Simulation summary

CuBiW2O8 [P1], -0.5% biaxial strain in the (001) plane / HSE06 hybrid DFT / computed smallest valence-to-conduction band gap at the same k-point: 2.351 eV [experiment: unstrained CuBiW2O8 (P1): smallest direct gap 1.95 eV (powder, optical absorption)]
HPbSeCl [C2/m], -1.5% (001) biaxial strain / DD-r²SCANH+SOC / computed smallest valence-to-conduction band gap at the same k-point: 2.837 eV
LaSrNaBr6 [P3] / GW (G0W0 from r²SCAN) / computed smallest valence-to-conduction band gap at the same k-point: 6.575 eV
Ag2Lu2Sr3O5Se2 [I4/mmm], in the unit cell of Sr3Sc2Ag2O5Se2 / DD-RSH-CAM / computed smallest valence-to-conduction band gap at the same k-point: 3.017 eV
MoBa3O6 [C2/m], -1% (010) biaxial strain / HSE06 hybrid DFT / computed smallest valence-to-conduction band gap at the same k-point: 3.748 eV
CsHS (cesium bisulfide) [P2_1/m], -0.5% (010) biaxial strain / DD-RSH-CAM / computed smallest valence-to-conduction band gap at the same k-point: 6.022 eV
ordered Mg0.4Cd0.6S [R-3m], -2% (10-10) biaxial strain / HSE06 hybrid DFT / computed smallest valence-to-conduction band gap at the same k-point: 2.395 eV
β′-molybdic anhydride [P2_1/c], [010]–[001] shear strain: +4.5% / PBE0+SOC / computed smallest valence-to-conduction band gap at the same k-point: 3.610 eV [experiment: MoO3 (orthorhombic alpha-MoO3, Pnma): smallest direct gap 3.2 eV (nanostructure, diffuse reflectance spectroscopy)]